Relaxed structures from a DFT study of Re on C's site in Si2CN4 (Aea2)

They can include metastable forms and reference structures, such as a clean host or a free molecule. Learned potentials proposed many of the starting structures, and made any amorphous part.

A periodic cell (C23N96ReSi48, charge -1), relaxed in r2SCAN with forces of up to 0.25 eV/Å left:
168
Lattice="0 -13.9259 0 0 0 -14.5487 10.9346 -6.963 -7.2743" pbc="T T T"
N 10.86 -8.368 -21.628
N 10.228 -16.939 -21.094
Re 10.31 -7.012 -20.622
C 8.548 -6.77 -19.641
Si 7.609 -18.232 -19.397
Si 10.334 -16.744 -19.39
Si 8.813 -9.737 -19.43
N 8.922 -8.04 -19.352
N 7.695 -5.972 -19.092
N 10.577 -15.118 -18.991
N 8.856 -17.243 -18.654
N 7.503 -10.59 -18.652
N 10.26 -10.279 -18.637
Si 8.689 -16.786 -17.003
Si 7.682 -11.081 -17.009
Si 4.948 -9.755 -16.992
Si 10.428 -9.823 -16.992
Si 5.957 -4.136 -16.974
N 8.303 -15.139 -16.792
C 8.179 -13.937 -16.843
N 8.053 -12.734 -16.849
N 5.363 -8.138 -16.757
N 10.818 -8.194 -16.739
C 5.446 -6.934 -16.746
N 5.505 -5.734 -16.652
N 7.476 -17.726 -16.217
N 10.209 -17.136 -16.235
N 6.163 -10.736 -16.242
N 8.915 -10.163 -16.224
N 3.429 -10.088 -16.236
N 4.767 -3.13 -16.223
Si 10.373 -16.762 -14.564
Si 6.008 -11.083 -14.566
Si 8.754 -9.792 -14.557
Si 3.298 -9.714 -14.561
Si 2.234 -4.112 -14.556
Si 7.635 -18.082 -14.547
Si 4.927 -16.706 -14.548
Si 0.532 -10.994 -14.497
N 5.355 -15.096 -14.268
N 10.736 -15.128 -14.324
C 5.485 -13.899 -14.315
N 5.626 -12.703 -14.298
N 8.391 -8.162 -14.298
N 2.977 -8.085 -14.3
C 8.191 -6.973 -14.315
C 2.875 -6.886 -14.346
N 7.992 -5.785 -14.267
N 2.799 -5.686 -14.331
N 0.153 -12.541 -13.984
N 6.125 -17.703 -13.8
N 8.867 -17.124 -13.801
N 7.525 -10.75 -13.81
N 2.062 -10.617 -13.793
N 10.264 -10.16 -13.804
N 4.803 -10.107 -13.809
N 0.691 -3.948 -13.811
N 3.4 -3.081 -13.799
Si 8.717 -16.775 -12.121
Si 7.657 -11.124 -12.136
Si 2.2 -11.045 -12.139
Si 4.939 -9.757 -12.128
Si 10.409 -9.811 -12.125
Si 0.582 -4.218 -12.117
Si 5.974 -4.128 -12.125
Si 3.268 -2.743 -12.117
N 8.357 -15.144 -11.854
C 8.176 -13.953 -11.895
C 2.779 -13.851 -11.876
N 7.995 -12.761 -11.877
N 2.644 -12.653 -11.881
N 5.35 -8.143 -11.852
C 5.456 -6.942 -11.884
N 5.564 -5.743 -11.852
N 2.955 -15.042 -11.795
N 10.769 -8.184 -11.848
C 0.007 -7.008 -11.786
N 0.378 -5.862 -11.782
N 7.499 -17.741 -11.377
N 10.227 -17.146 -11.371
N 0.682 -10.7 -11.388
N 6.144 -10.745 -11.388
N 8.888 -10.18 -11.391
N 3.418 -10.08 -11.377
N 2.072 -3.74 -11.375
N 4.785 -3.134 -11.376
Si 7.649 -18.131 -9.702
Si 10.374 -16.791 -9.691
Si 4.954 -16.728 -9.697
Si 0.511 -11.116 -9.726
Si 5.963 -11.097 -9.713
Si 8.73 -9.853 -9.706
Si 3.243 -9.753 -9.7
Si 2.235 -4.119 -9.705
C 5.447 -13.913 -9.467
N 0.171 -12.76 -9.512
N 5.532 -12.711 -9.465
C 8.203 -7.03 -9.474
C 2.759 -6.934 -9.459
N 7.973 -5.846 -9.479
N 2.668 -5.733 -9.453
C 0.022 -0.033 -9.522
N 10.691 -15.158 -9.426
N 5.361 -15.114 -9.406
N 8.419 -8.216 -9.434
N 2.854 -8.136 -9.4
N 6.144 -17.729 -8.957
N 7.476 -10.777 -8.959
N 2.023 -10.736 -8.964
N 10.207 -10.333 -8.975
N 4.76 -10.114 -8.955
N 3.433 -3.136 -8.952
N 8.873 -17.184 -8.945
N 0.714 -3.81 -8.947
Si 8.676 -16.782 -7.275
Si 7.626 -11.157 -7.282
Si 2.181 -11.092 -7.287
Si 10.39 -9.956 -7.305
Si 4.915 -9.77 -7.275
Si 0.559 -4.158 -7.273
Si 5.979 -4.155 -7.278
Si 3.279 -2.795 -7.275
N 8.127 -15.197 -7.083
C 8.037 -13.997 -7.096
N 7.92 -12.8 -7.059
N 5.482 -5.755 -7.059
N 2.882 -15.102 -7.004
C 2.725 -13.908 -7.041
N 2.567 -12.714 -7.017
N 5.304 -8.156 -6.976
C 0.004 -6.977 -7.049
C 5.404 -6.955 -7.041
N 0.208 -5.789 -6.988
N 7.503 -17.804 -6.531
N 0.666 -10.751 -6.527
N 6.122 -10.751 -6.537
N 8.881 -10.276 -6.526
N 3.393 -10.122 -6.534
N 2.07 -3.779 -6.532
N 4.795 -3.138 -6.527
Si 6.016 -11.054 -4.851
Si 3.244 -9.77 -4.854
Si 2.232 -4.128 -4.856
Si 4.944 -16.705 -4.848
Si 0.527 -11.125 -4.849
N 5.286 -15.065 -4.596
C 5.509 -13.88 -4.6
N 0.194 -12.763 -4.6
N 2.862 -8.144 -4.593
C 2.761 -6.942 -4.619
N 2.66 -5.741 -4.587
C 0.012 -0.029 -4.613
N 5.738 -12.697 -4.543
N 6.126 -17.693 -4.093
N 2.031 -10.735 -4.093
N 4.76 -10.131 -4.113
N 0.701 -3.817 -4.118
N 3.414 -3.123 -4.108
Si 2.202 -11.076 -2.407
Si 0.567 -4.206 -2.448
Si 3.255 -2.772 -2.429
N 2.896 -15.076 -2.164
C 2.743 -13.883 -2.174
C 0.049 -7.027 -2.211
N 0.356 -5.862 -2.215
N 2.616 -12.685 -2.136
N 0.686 -10.738 -1.652
N 2.046 -3.747 -1.682

A periodic cell (C23N96ReSi48, charge -3), relaxed in r2SCAN with forces of up to 0.28 eV/Å left:
168
Lattice="0 -13.9259 0 0 0 -14.5487 10.9346 -6.963 -7.2743" pbc="T T T"
N 10.201 -16.896 -21.075
Si 7.625 -18.088 -19.389
Si 10.374 -16.729 -19.378
Si 8.765 -9.795 -19.409
N 8.423 -8.161 -19.159
C 8.191 -6.978 -19.173
N 7.932 -5.802 -19.115
N 10.659 -15.11 -18.975
C 10.923 -13.935 -18.966
N 7.513 -10.728 -18.652
N 8.858 -17.147 -18.637
N 10.259 -10.182 -18.65
Si 8.709 -16.786 -16.962
Si 7.669 -11.124 -16.983
Si 4.947 -9.772 -16.962
Si 10.414 -9.8 -16.98
Si 5.941 -4.124 -16.961
C 8.191 -13.958 -16.753
N 8.053 -12.759 -16.768
N 8.339 -15.153 -16.685
N 5.451 -8.166 -16.739
N 10.739 -8.165 -16.718
C 5.505 -6.961 -16.748
N 5.58 -5.758 -16.702
N 7.48 -17.738 -16.216
N 10.225 -17.152 -16.215
N 6.161 -10.771 -16.224
N 8.899 -10.178 -16.223
N 3.427 -10.047 -16.239
N 4.756 -3.15 -16.221
C 2.448 -13.91 -15.911
Si 3.309 -9.731 -14.557
Si 2.219 -4.149 -14.563
Si 7.617 -18.099 -14.54
Si 10.373 -16.781 -14.542
Si 4.891 -16.744 -14.547
Si 6.002 -11.153 -14.548
Si 0.514 -10.922 -14.543
Si 8.736 -9.815 -14.549
C 2.963 -6.909 -14.365
N 2.771 -5.727 -14.415
N 10.718 -15.136 -14.305
C 5.506 -13.966 -14.289
Re 1.174 -13.942 -14.279
C 10.926 -13.947 -14.319
N 5.728 -12.781 -14.283
N 8.373 -8.185 -14.291
N 3.215 -8.078 -14.26
C 8.188 -6.994 -14.317
N 8.005 -5.803 -14.284
N 0.209 -1.496 -14.308
N 5.371 -15.158 -14.23
N 0.089 -12.503 -14.231
N 6.109 -17.742 -13.793
N 8.855 -17.146 -13.798
N 7.521 -10.771 -13.792
N 1.998 -10.481 -13.786
N 4.793 -10.203 -13.787
N 10.247 -10.168 -13.791
N 0.663 -4.08 -13.789
N 3.394 -3.169 -13.798
C 2.451 -13.903 -12.615
Si 2.214 -11.143 -12.186
Si 8.691 -16.778 -12.125
Si 7.659 -11.121 -12.113
Si 4.922 -9.799 -12.122
Si 10.401 -9.796 -12.116
Si 0.571 -4.208 -12.085
Si 5.923 -4.13 -12.111
Si 3.198 -2.643 -12.149
N 2.827 -14.998 -11.955
N 2.664 -12.708 -12.047
N 8.309 -15.142 -11.908
C 8.171 -13.945 -11.893
N 5.367 -8.171 -11.882
N 10.764 -8.168 -11.868
C 5.449 -6.966 -11.882
C 10.926 -6.973 -11.877
N 8.041 -12.747 -11.821
N 5.543 -5.762 -11.823
N 0.241 -5.796 -11.591
N 7.469 -17.736 -11.371
N 10.209 -17.112 -11.375
N 6.152 -10.752 -11.36
N 0.68 -10.726 -11.387
N 8.883 -10.156 -11.37
N 3.409 -10.113 -11.375
N 2.062 -3.752 -11.366
N 4.741 -3.119 -11.38
Si 7.622 -18.097 -9.691
Si 4.907 -16.704 -9.713
Si 10.35 -16.731 -9.699
Si 0.539 -11.116 -9.729
Si 5.97 -11.092 -9.687
Si 3.246 -9.764 -9.715
Si 8.744 -9.813 -9.684
Si 2.218 -4.11 -9.706
N 10.498 -15.063 -9.475
C 10.88 -13.92 -9.503
C 8.195 -6.99 -9.455
C 0.015 -0.015 -9.485
N 5.319 -15.098 -9.389
C 5.447 -13.902 -9.435
N 0.198 -12.75 -9.438
N 5.611 -12.709 -9.385
N 8.431 -8.173 -9.429
N 2.885 -8.128 -9.424
C 2.752 -6.929 -9.448
N 7.935 -5.813 -9.439
N 2.627 -5.73 -9.4
N 6.115 -17.695 -8.946
N 8.847 -17.151 -8.943
N 2.023 -10.705 -8.934
N 7.484 -10.729 -8.941
N 10.212 -10.276 -8.943
N 4.758 -10.115 -8.937
N 0.699 -3.785 -8.93
N 3.413 -3.14 -8.927
Si 8.675 -16.725 -7.279
Si 2.183 -11.076 -7.263
Si 7.656 -11.091 -7.269
Si 10.469 -9.94 -7.262
Si 4.907 -9.759 -7.261
Si 0.55 -4.156 -7.258
Si 5.964 -4.113 -7.266
Si 3.254 -2.789 -7.257
N 8.117 -15.128 -7.119
C 8.069 -13.925 -7.09
N 2.862 -15.093 -6.987
C 2.717 -13.898 -7.032
N 2.571 -12.702 -7.015
N 8.006 -12.722 -7.006
N 5.268 -8.128 -7.001
C 5.421 -6.933 -7.032
N 0.199 -5.796 -7.002
N 5.569 -5.738 -7.004
N 7.487 -17.727 -6.516
N 0.673 -10.743 -6.493
N 6.146 -10.707 -6.519
N 8.905 -10.172 -6.526
N 3.397 -10.114 -6.499
N 2.053 -3.77 -6.501
N 4.763 -3.143 -6.497
Si 4.906 -16.697 -4.812
Si 0.533 -11.11 -4.805
Si 5.989 -11.072 -4.844
Si 3.232 -9.78 -4.803
Si 2.234 -4.092 -4.808
N 5.39 -15.092 -4.606
C 5.483 -13.892 -4.614
N 0.128 -12.74 -4.581
N 5.615 -12.694 -4.594
N 2.849 -8.135 -4.562
C 2.754 -6.929 -4.592
N 2.664 -5.723 -4.574
N 6.114 -17.705 -4.092
N 2.041 -10.772 -4.053
N 4.778 -10.106 -4.098
N 0.685 -3.795 -4.104
N 3.387 -3.058 -4.057
Si 0.568 -4.157 -2.425
Si 2.218 -11.174 -2.322
Si 3.214 -2.596 -2.34
N 0.315 -5.811 -2.21
N 2.955 -14.962 -1.992
N 2.602 -12.673 -1.845
N 0.69 -10.587 -1.678
N 2.032 -3.731 -1.672

A periodic cell (C23N96ReSi48, charge -2, atomic moments summing to 0.8 μB), relaxed in r2SCAN with forces of up to 0.18 eV/Å left:
168
Lattice="0 -13.9259 0 0 0 -14.5487 10.9346 -6.963 -7.2743" pbc="T T T"
N 10.199 -16.873 -21.066
Si 7.656 -18.08 -19.401
Si 10.378 -16.702 -19.369
Si 8.747 -9.775 -19.408
C 8.196 -6.966 -19.166
N 8.34 -8.163 -19.131
N 8.025 -5.775 -19.124
N 10.716 -15.098 -18.951
C 10.916 -13.912 -19.008
N 7.524 -10.757 -18.659
N 10.257 -10.136 -18.663
N 8.858 -17.11 -18.636
Si 8.713 -16.773 -16.958
Si 7.678 -11.12 -16.982
Si 4.93 -9.811 -16.973
Si 10.415 -9.789 -16.984
Si 5.96 -4.149 -16.977
N 5.33 -8.179 -16.756
C 5.462 -6.98 -16.757
N 8.338 -15.144 -16.672
C 8.193 -13.948 -16.728
N 8.053 -12.75 -16.722
N 10.767 -8.166 -16.697
N 5.599 -5.782 -16.704
N 7.489 -17.743 -16.225
N 10.228 -17.145 -16.212
N 6.169 -10.757 -16.225
N 3.437 -10.191 -16.221
N 8.899 -10.16 -16.233
N 4.769 -3.153 -16.247
C 2.434 -14.088 -16.091
Si 4.92 -16.75 -14.568
Si 8.74 -9.809 -14.556
Si 3.309 -9.74 -14.562
Si 2.214 -4.119 -14.582
Si 7.64 -18.094 -14.548
Si 10.39 -16.782 -14.539
Si 6.007 -11.132 -14.547
Si 0.493 -10.905 -14.527
Re 1.233 -13.888 -14.427
N 3.201 -8.07 -14.402
C 2.911 -6.904 -14.439
N 2.666 -5.729 -14.435
N 5.359 -15.146 -14.274
N 10.761 -15.148 -14.288
C 5.5 -13.951 -14.316
C 10.927 -13.955 -14.324
N 5.683 -12.761 -14.301
N 8.368 -8.181 -14.288
C 8.197 -6.988 -14.316
N 8.028 -5.795 -14.284
N 0.192 -1.377 -14.315
N 0.107 -12.481 -14.139
N 6.128 -17.741 -13.808
N 8.868 -17.132 -13.801
N 7.524 -10.765 -13.795
N 1.995 -10.47 -13.779
N 4.795 -10.181 -13.786
N 10.253 -10.166 -13.806
N 0.67 -3.96 -13.807
N 3.418 -3.171 -13.824
C 2.391 -13.9 -12.571
Si 2.193 -11.124 -12.183
Si 3.2 -2.669 -12.171
Si 8.704 -16.757 -12.131
N 2.617 -12.717 -12.054
Si 7.664 -11.107 -12.115
Si 4.918 -9.793 -12.115
Si 10.409 -9.805 -12.131
Si 0.554 -4.165 -12.112
Si 5.938 -4.121 -12.122
N 2.761 -15.026 -12.02
N 8.314 -15.127 -11.903
C 8.176 -13.93 -11.895
N 5.315 -8.155 -11.871
N 10.78 -8.179 -11.879
C 5.435 -6.954 -11.885
C 10.896 -6.98 -11.875
N 8.043 -12.733 -11.832
N 5.559 -5.752 -11.837
N 0.175 -5.76 -11.699
N 7.479 -17.715 -11.382
N 10.226 -17.091 -11.376
N 0.675 -10.719 -11.381
N 6.155 -10.74 -11.361
N 3.411 -10.142 -11.365
N 8.889 -10.139 -11.378
N 2.058 -3.754 -11.385
N 4.743 -3.109 -11.4
Si 7.643 -18.068 -9.704
Si 4.912 -16.714 -9.723
Si 10.351 -16.686 -9.703
Si 0.529 -11.115 -9.724
Si 5.981 -11.095 -9.687
Si 3.243 -9.788 -9.704
Si 8.737 -9.784 -9.698
Si 2.212 -4.133 -9.725
N 10.519 -15.02 -9.483
C 10.895 -13.876 -9.484
C 2.739 -6.957 -9.464
C 8.208 -6.96 -9.47
N 8.001 -5.774 -9.46
C 0.011 -0.011 -9.475
N 5.311 -15.105 -9.394
C 5.459 -13.911 -9.442
N 0.169 -12.744 -9.444
N 5.636 -12.719 -9.402
N 2.884 -8.154 -9.42
N 8.404 -8.15 -9.434
N 2.597 -5.759 -9.441
N 6.125 -17.706 -8.964
N 10.224 -10.204 -8.956
N 0.695 -3.796 -8.955
N 3.414 -3.167 -8.954
N 8.848 -17.099 -8.946
N 2.022 -10.737 -8.93
N 7.495 -10.717 -8.946
N 4.756 -10.14 -8.93
Si 8.675 -16.696 -7.275
Si 2.18 -11.121 -7.262
Si 7.668 -11.072 -7.274
Si 10.456 -9.855 -7.278
Si 4.901 -9.785 -7.252
Si 0.541 -4.168 -7.284
Si 5.982 -4.143 -7.287
Si 3.254 -2.833 -7.279
N 8.131 -15.102 -7.082
C 8.097 -13.899 -7.075
N 2.864 -15.139 -6.998
C 2.708 -13.945 -7.035
N 2.546 -12.751 -7.011
N 8.046 -12.695 -7.01
N 5.252 -8.154 -6.986
C 5.434 -6.963 -7.035
N 0.157 -5.797 -7.027
N 5.611 -5.772 -7.023
N 7.496 -17.72 -6.528
N 0.674 -10.769 -6.488
N 6.15 -10.727 -6.52
N 3.398 -10.171 -6.485
N 8.902 -10.121 -6.537
N 2.053 -3.818 -6.526
N 4.766 -3.188 -6.53
Si 4.929 -16.749 -4.854
Si 0.514 -11.137 -4.805
Si 6.002 -11.114 -4.849
Si 3.227 -9.846 -4.793
Si 2.223 -4.157 -4.839
N 5.391 -15.136 -4.657
C 5.496 -13.938 -4.642
N 0.053 -12.742 -4.551
N 5.629 -12.739 -4.594
C 2.71 -7.006 -4.59
N 2.601 -5.802 -4.596
N 2.813 -8.212 -4.532
N 6.135 -17.735 -4.107
N 4.776 -10.161 -4.1
N 0.691 -3.805 -4.117
N 3.415 -3.153 -4.106
N 2.046 -10.874 -4.039
Si 0.565 -4.119 -2.431
Si 3.252 -2.643 -2.432
N 3.036 -14.909 -2.345
Si 2.155 -11.207 -2.307
N 0.327 -5.768 -2.162
N 0.675 -10.563 -1.665
N 2.034 -3.658 -1.682
N 2.243 -12.759 -1.61

A periodic cell (C23N96ReSi48, atomic moments summing to 0.7 μB), relaxed in r2SCAN:
168
Lattice="0 -13.9259 0 0 0 -14.5487 10.9346 -6.963 -7.2743" pbc="T T T"
N 10.234 -16.984 -21.092
Re 10.431 -7.083 -20.503
C 8.539 -6.811 -19.613
Si 7.616 -18.159 -19.419
Si 10.35 -16.737 -19.392
Si 8.816 -9.766 -19.414
N 8.96 -8.03 -19.296
N 7.761 -5.925 -19.185
C 10.924 -13.949 -19.128
N 10.58 -15.101 -19.041
N 8.871 -17.233 -18.651
N 7.503 -10.576 -18.643
N 10.275 -10.247 -18.632
Si 8.705 -16.767 -16.995
Si 7.683 -11.073 -16.995
Si 4.938 -9.76 -16.98
Si 10.437 -9.815 -16.974
Si 5.972 -4.131 -16.977
N 8.329 -15.122 -16.809
C 8.197 -13.921 -16.848
N 8.066 -12.719 -16.848
N 10.843 -8.185 -16.734
N 5.332 -8.141 -16.723
C 5.454 -6.941 -16.738
N 5.568 -5.743 -16.682
N 7.487 -17.706 -16.221
N 10.221 -17.12 -16.23
N 6.165 -10.733 -16.235
N 3.42 -10.102 -16.223
N 8.915 -10.142 -16.223
N 4.77 -3.143 -16.229
Si 7.652 -18.071 -14.551
Si 10.386 -16.754 -14.555
Si 4.937 -16.711 -14.557
Si 6.008 -11.086 -14.559
Si 3.299 -9.723 -14.552
Si 2.229 -4.106 -14.565
Si 0.548 -11.019 -14.48
Si 8.754 -9.783 -14.548
N 5.35 -15.099 -14.29
N 10.767 -15.128 -14.303
C 5.484 -13.902 -14.319
N 5.625 -12.706 -14.284
N 8.384 -8.155 -14.288
N 2.955 -8.095 -14.288
C 8.204 -6.963 -14.315
C 2.812 -6.901 -14.321
N 8.026 -5.771 -14.282
N 2.68 -5.705 -14.29
N 6.137 -17.704 -13.805
N 8.875 -17.108 -13.799
N 0.202 -12.565 -13.842
N 7.527 -10.751 -13.811
N 2.074 -10.649 -13.785
N 10.268 -10.151 -13.805
N 4.806 -10.105 -13.804
N 0.698 -3.819 -13.812
N 3.413 -3.104 -13.807
Si 8.732 -16.768 -12.118
Si 7.663 -11.126 -12.138
Si 2.216 -11.045 -12.12
Si 4.953 -9.756 -12.124
Si 10.411 -9.807 -12.126
Si 0.585 -4.186 -12.13
Si 5.987 -4.129 -12.13
Si 3.276 -2.761 -12.127
C 2.777 -13.86 -11.872
C 8.2 -13.948 -11.887
N 8.021 -12.755 -11.871
C 5.472 -6.943 -11.881
N 0.335 -5.832 -11.88
N 5.59 -5.744 -11.853
N 2.919 -15.058 -11.84
N 8.381 -15.139 -11.842
N 2.63 -12.663 -11.84
N 10.776 -8.184 -11.84
N 5.355 -8.142 -11.844
N 7.506 -17.73 -11.382
N 10.237 -17.154 -11.366
N 6.152 -10.751 -11.385
N 0.695 -10.683 -11.381
N 8.889 -10.171 -11.396
N 3.432 -10.084 -11.372
N 2.074 -3.748 -11.38
N 4.79 -3.136 -11.386
Si 7.662 -18.117 -9.711
Si 10.398 -16.81 -9.687
Si 4.953 -16.733 -9.705
Si 0.517 -11.097 -9.719
Si 5.972 -11.103 -9.709
Si 3.254 -9.762 -9.694
Si 8.725 -9.841 -9.718
Si 2.235 -4.129 -9.708
N 0.139 -12.745 -9.551
C 5.458 -13.92 -9.465
N 5.571 -12.72 -9.451
C 8.217 -7.016 -9.48
C 2.752 -6.947 -9.461
N 8.028 -5.824 -9.471
N 2.634 -5.749 -9.46
C 0.024 -0.021 -9.519
N 10.803 -15.195 -9.418
N 5.345 -15.119 -9.415
N 8.404 -8.207 -9.435
N 2.87 -8.146 -9.401
N 6.151 -17.732 -8.967
N 8.879 -17.155 -8.953
N 7.485 -10.768 -8.956
N 2.029 -10.744 -8.96
N 10.211 -10.319 -8.986
N 3.437 -3.151 -8.956
N 4.766 -10.127 -8.949
N 0.717 -3.809 -8.948
Si 8.696 -16.759 -7.288
Si 2.19 -11.097 -7.282
Si 7.622 -11.144 -7.281
Si 10.363 -9.93 -7.332
Si 4.917 -9.766 -7.274
Si 0.557 -4.158 -7.272
Si 5.978 -4.145 -7.287
Si 3.276 -2.797 -7.281
N 10.62 -8.249 -7.228
N 8.204 -15.165 -7.062
C 8.089 -13.968 -7.074
N 2.875 -15.107 -7.013
C 2.728 -13.912 -7.044
N 7.957 -12.772 -7.03
N 2.579 -12.716 -7.015
N 5.32 -8.15 -7.002
C 0.01 -6.973 -7.04
C 5.421 -6.949 -7.046
N 0.19 -5.782 -6.992
N 5.516 -5.748 -7.033
N 7.507 -17.766 -6.545
N 0.674 -10.756 -6.527
N 6.127 -10.741 -6.527
N 8.879 -10.248 -6.518
N 3.396 -10.12 -6.527
N 2.072 -3.785 -6.535
N 4.796 -3.132 -6.534
Si 4.943 -16.698 -4.854
Si 2.231 -4.136 -4.86
Si 0.533 -11.129 -4.85
Si 6.009 -11.053 -4.844
Si 3.243 -9.77 -4.845
N 5.311 -15.069 -4.58
C 5.52 -13.88 -4.591
N 0.198 -12.764 -4.591
N 2.878 -8.145 -4.577
C 2.758 -6.946 -4.608
N 2.642 -5.747 -4.578
C 0.017 -0.029 -4.607
N 5.739 -12.694 -4.54
N 6.135 -17.693 -4.103
N 2.032 -10.739 -4.082
N 4.761 -10.129 -4.102
N 0.698 -3.822 -4.124
N 3.418 -3.129 -4.113
Si 0.561 -4.219 -2.459
Si 2.209 -11.103 -2.402
Si 3.256 -2.789 -2.433
C 2.754 -13.906 -2.167
C 0.076 -7.047 -2.206
N 0.302 -5.864 -2.207
N 2.87 -15.104 -2.132
N 2.654 -12.706 -2.144
N 2.045 -3.774 -1.693
N 0.678 -10.813 -1.639

A periodic cell (C23N96ReSi48, charge +2, atomic moments summing to 0.9 μB), relaxed in r2SCAN with forces of up to 0.13 eV/Å left:
168
Lattice="0 -13.9259 0 0 0 -14.5487 10.9346 -6.963 -7.2743" pbc="T T T"
N 10.246 -17.154 -21.073
N 8.746 -7.954 -19.941
Si 8.835 -9.766 -19.512
Si 7.621 -18.001 -19.366
Si 10.406 -16.773 -19.404
C 8.298 -6.876 -19.448
N 10.767 -15.147 -19.18
N 7.938 -5.804 -19.098
C 10.907 -13.965 -19.027
N 7.529 -10.457 -18.661
N 10.304 -10.109 -18.7
N 6.136 -17.637 -18.624
N 8.886 -17.111 -18.645
Si 8.725 -16.638 -16.981
Si 7.709 -10.958 -16.996
Si 4.908 -9.748 -16.956
Si 10.442 -9.701 -17.006
C 8.23 -13.793 -16.864
N 8.108 -12.593 -16.871
N 10.768 -8.055 -16.894
Si 6 -4.094 -16.944
C 10.908 -20.792 -16.758
N 8.357 -14.994 -16.824
N 5.169 -8.097 -16.662
C 5.434 -6.92 -16.722
N 5.71 -5.745 -16.731
N 7.511 -17.6 -16.22
N 10.241 -16.978 -16.229
N 6.191 -10.659 -16.232
N 3.412 -10.225 -16.225
N 8.931 -10.023 -16.228
N 4.761 -3.159 -16.209
Si 0.486 -11.193 -14.566
Si 6.054 -11.086 -14.564
Si 2.318 -4.354 -14.555
Si 7.687 -17.96 -14.546
Si 4.904 -16.717 -14.537
Si 10.401 -16.621 -14.547
Si 3.22 -9.937 -14.544
Si 8.759 -9.662 -14.544
N 0.279 -1.648 -14.474
N 5.807 -12.746 -14.358
N 2.871 -5.937 -14.363
N 5.18 -15.075 -14.253
N 10.803 -15.009 -14.267
C 5.49 -13.91 -14.332
C 10.924 -13.81 -14.307
N 8.378 -8.04 -14.293
C 2.799 -7.143 -14.323
C 8.24 -6.842 -14.315
N 8.108 -5.645 -14.277
N 2.732 -8.344 -14.224
N 6.159 -17.648 -13.805
N 8.878 -16.96 -13.795
N 2.016 -10.969 -13.804
N 7.543 -10.64 -13.793
N 4.756 -10.221 -13.814
N 10.266 -10.014 -13.772
N 0.758 -4.217 -13.761
N 3.41 -3.262 -13.793
Si 4.912 -9.783 -12.16
Si 8.728 -16.643 -12.111
Si 2.185 -11.191 -12.089
Si 7.704 -11 -12.116
Si 10.455 -9.704 -12.089
Si 5.998 -4.125 -12.148
Si 3.254 -2.873 -12.125
N 5.253 -8.138 -11.958
Si 0.57 -4.279 -12.036
N 2.822 -15.186 -11.892
C 5.457 -6.949 -11.95
N 5.671 -5.762 -11.879
N 8.37 -15.016 -11.782
C 2.683 -13.992 -11.836
C 8.264 -13.812 -11.843
N 8.17 -12.605 -11.833
N 2.526 -12.8 -11.716
N 10.92 -8.123 -11.725
N 0.1 -5.817 -11.538
N 7.51 -17.661 -11.386
N 10.235 -17.07 -11.371
N 0.668 -10.778 -11.368
N 6.167 -10.693 -11.393
N 3.407 -10.171 -11.399
N 4.781 -3.176 -11.379
N 8.894 -9.962 -11.328
N 2.078 -3.861 -11.345
Si 7.618 -18.072 -9.74
Si 10.395 -16.844 -9.684
Si 4.945 -16.713 -9.713
Si 5.997 -11.07 -9.731
Si 0.504 -11.038 -9.668
Si 3.259 -9.756 -9.727
Si 8.829 -9.822 -9.626
N 7.906 -5.899 -9.613
Si 2.225 -4.125 -9.649
N 5.354 -15.095 -9.463
C 5.529 -13.902 -9.493
N 5.723 -12.711 -9.466
N 2.944 -8.114 -9.507
C 2.748 -6.926 -9.428
N 10.69 -15.242 -9.259
N 0.088 -12.64 -9.315
C 8.317 -6.97 -9.324
N 2.563 -5.74 -9.289
N 2.03 -10.682 -8.953
N 10.279 -10.456 -8.966
N 4.77 -10.137 -8.965
N 6.147 -17.715 -8.942
N 8.898 -17.292 -8.926
N 7.498 -10.648 -8.949
N 8.823 -8.057 -8.893
N 0.705 -3.683 -8.946
N 3.442 -3.125 -8.949
Si 8.725 -16.818 -7.278
Si 7.636 -11.172 -7.312
Si 2.186 -11.041 -7.279
Si 10.534 -10.268 -7.301
Si 4.936 -9.767 -7.291
Si 5.961 -4.126 -7.256
Si 0.528 -4.04 -7.267
Si 3.281 -2.737 -7.281
N 7.978 -12.809 -7.164
N 10.687 -19.774 -7.143
N 8.311 -15.196 -7.084
C 8.147 -14.004 -7.144
Re 9.956 -7.43 -7.137
N 2.927 -15.041 -7.027
C 2.729 -13.853 -7.042
N 2.531 -12.666 -6.997
N 5.365 -8.148 -7.04
C 5.445 -6.945 -7.05
N 5.566 -5.746 -6.999
N 0.107 -5.649 -7.008
N 8.976 -10.322 -6.577
N 7.51 -17.779 -6.508
N 0.673 -10.655 -6.538
N 6.173 -10.723 -6.53
N 3.428 -10.096 -6.529
N 2.059 -3.706 -6.543
N 4.793 -3.105 -6.512
Si 0.513 -11.059 -4.88
Si 3.249 -9.751 -4.85
Si 2.237 -4.116 -4.89
Si 4.92 -16.65 -4.831
Si 6.027 -11.011 -4.837
N 2.667 -5.73 -4.658
N 5.27 -15.012 -4.572
C 0.048 -13.885 -4.585
C 5.546 -13.836 -4.575
N 0.102 -12.684 -4.641
N 2.841 -8.134 -4.579
C 2.751 -6.933 -4.647
N 5.841 -12.663 -4.523
N 2.034 -10.742 -4.116
N 4.771 -10.097 -4.095
N 0.701 -3.816 -4.134
N 3.413 -3.13 -4.094
Si 2.208 -11.178 -2.463
Si 0.623 -4.331 -2.509
Si 3.235 -2.856 -2.402
N 2.583 -12.804 -2.252
N 0.36 -5.976 -2.339
C 2.682 -14.002 -2.191
C 0.055 -7.129 -2.193
N 2.769 -15.198 -2.069
N 0.681 -10.871 -1.689
N 2.078 -3.924 -1.669
